First-principles data

BaSrHf2O6 (P4/mmm) by HSE06@PBE => calculated energy gap 5.45 eV
GeSi$_{5}$N$_{8}$ (I$\bar{4}$) by HSE06@PBE => calculated energy gap 5.15 eV
aluminum gallium nitride AlGa$_{2}$N$_{3}$ (P3m1) by LDA => calculated energy gap 2.45 eV; vs experimental value: AlGa2N3 (alloy, P63mc): band gap = 4.09 eV (film, photoluminescence peak)
cubic BaTiO$_{3}$ by PBE => calculated energy gap 1.70 eV; vs experimental value: band gap = 3.41 eV (thermal gap from high-temperature equilibrium conductivity (above 600 C), conductivity minimum vs PO2)